Simulation summary

Sn₂BaTe₃ (space group P-3m1, no. 164), P3m1 order with 33% unlike pairs | PET-OMAD-S (machine-learned potential) | volume: 34.8 Å³/atom
Ni₂RuCdC (space group P4/mmm, no. 123) | PBEsol+DMFT | calculated band gap: 0.00 eV
ZnAuRhNb (space group I-4m2, no. 119) | PET-OMat-S (machine-learned potential) | lowest optical phonon at the zone centre (negative if imaginary): 105.3 cm⁻¹
FeAlSn (space group I4mm), +0.75% biaxial strain in the (001) plane | DFT-PBEsol | density of states within about 0.2 eV of the Fermi level: 0.203 states/eV per atom | mean Fermi velocity: 5.686 10⁵ m/s | spin polarisation near the Fermi level: 80.71 % | largest spin moment on one atom: 1.181 μB | magnetocrystalline anisotropy (positive for an easy axis): 0.029 meV/atom | magnetocrystalline anisotropy per volume (positive for an easy axis): 0.304 MJ/m³
stillwellite-type PbBPO₅, +2.4% biaxial strain in the (10-10) plane | B3PW91 | onset of strong absorption (10 per μm): 6.594 eV | reflectance at 589 nm: 7.970 % | refractive index at 589 nm: 1.787 | extinction coefficient at 589 nm: 0.000 | refractive index at 193 nm: 2.299 | extinction coefficient at 193 nm: 0.079
HfNbSeTe3 (space group Pm) | DFT-HSE06 (remark: doubtful: it includes the strain energy of another functional's geometry) | energy of formation: -0.84 eV/atom
Ta₂PbK₂O₇ (space group I4/mmm, no. 139) | DFT-PBEsol | lowest optical phonon at the zone centre (negative if imaginary): -67.72 cm⁻¹ | mean electronic relative permittivity: 4.754 | long-wavelength refractive index (mean over directions): 2.180 | birefringence (extraordinary less ordinary index): -0.244
picotpaulite (TlFe₂S₃) | DFT-PBEsol | lattice constant a: 8.822 Å | lattice constant b: 10.20 Å | lattice constant c: 5.060 Å | density: 6.013 g/cm³ | mean distance to the nearest neighbour: 2.296 Å; vs measured: a = 9.083, b = 10.754, c = 5.412 Å (diffraction, on the paper's own axes); TlFe2S3 (picotpaulite): density = 5.23 g/cm³
AgK₂Br₇ (space group I4/mmm, no. 139) | DFT-PBEsol | calculated smallest direct gap: 0.407 eV
RhScBaO₆ (space group P312, no. 149) | DFT-r2SCAN | density of states within about 0.2 eV of the Fermi level: 0.609 states/eV per atom | spin polarisation near the Fermi level: 68.14 % | largest spin moment on one atom: 1.039 μB
Mg2HgSe2Te (space group Cm) | DFT-PBEsol (remark: doubtful) | hole mass (harmonic mean over directions): 0.286 m_e
orthorhombic SiSe2 (space group Ibam), +1.5% biaxial strain in the (001) plane | rev-vdW-DF2 | energy relative to the unstrained cell: 0.653 meV/atom | mean in-plane stress, positive in tension: 0.349 GPa
TiHf₂SiC₄ (space group P3m1, no. 156), P3m1 order with 30% unlike pairs | GLLB-SC (remark: doubtful) | hole mass (harmonic mean over directions): 2.940 m_e
Hf₂PbSrO₆ (space group Pmma, no. 51), Pmma order with 67% unlike pairs | DFT-HSE06 | reflectance at 589 nm: 13.80 % | refractive index at 589 nm: 2.182 | extinction coefficient at 589 nm: 0.000 | refractive index at 193 nm: 2.964 | extinction coefficient at 193 nm: 1.283
VLuAsO (space group Pmma, no. 51) | DFT-r2SCAN | energy of formation: -1.93 eV/atom
α-WC, -0.75% biaxial strain in the (11-20) plane | DFT-PBEsol | density of states within about 0.2 eV of the Fermi level: 0.149 states/eV per atom | energy relative to the unstrained cell: 3.567 meV/atom | mean in-plane stress, positive in tension: -6.747 GPa